Simulation summary

We ran r²SCAN+rVV10 on alpha-manganous sulfate and found that its density is 3.54 g/cc and its E_coh is 4.76 eV atom⁻¹. Experimentally, it has a density of 3.46 g/cm³ (α, X-ray density, from lattice constants).
When D022 titanium trialuminide (I4/mmm) is calculated with PBE, the total magnetic moment per atom is 0.00 μB/atom.
We ran an independent-particle absorption spectrum (r²SCAN+rVV10, shifted to HSE06's gap) on orthorhombic GaSeBr (Pnma) (gap: HSE06, wavelength: 589, thickness: 500) and found that its calculated absorption onset relative to the band gap is 0.08 eV, its RI at 589 nm is 2.37 and its birefringence at 589 nm is 0.064.
When LaPd3O4 (Pm-3n) is calculated with r2SCAN, the density is 8.38 g/cc, the decomposition energy (negative if stable) is 31 meV per atom, the E_coh is 4.99 eV atom⁻¹ and the DOS at EF is 0.39 per eV per atom.
When Li6BiH2I (P63/mmc) is calculated with r²SCAN+rVV10, the mean atomic volume is 15.6 Å^3/atom.
When tetragonal Cu2InAlS4 (I-42m) is calculated with HSE06, the calculated Eg^dir is 1.79 eV, the density is 4.12 g/cc and the decomposition energy (negative if stable) is 4 meV per atom.
When NaPd2AlO6 (C2/m) is calculated with r²SCAN+rVV10, the bulk modulus B is 71 GPa.
When orthorhombic lithium metaborate (P2_12_12_1) is calculated with r2SCAN, the mean atomic volume is 9.4 Å^3/atom. Experimentally, LiBO2 (P21/c) has a volume of 9.26 Å³/atom (diffraction).
When Fr2IBr5 (C2/m) is calculated with r²SCAN+rVV10, the mean atomic volume is 38.5 Å^3/atom.
We ran r²SCAN+rVV10 on monoclinic RbSeBr3 (P2_1/m) and found that its total magnetic moment per atom is 0.00 μB/atom.
We ran HSE06 on Ti5Se3S7 (Cm) and found that its calculated band gap is 0.25 eV.
When LiMn2N2 (I4/mmm) is calculated with r2SCAN, the formation enthalpy is -0.58 eV atom⁻¹.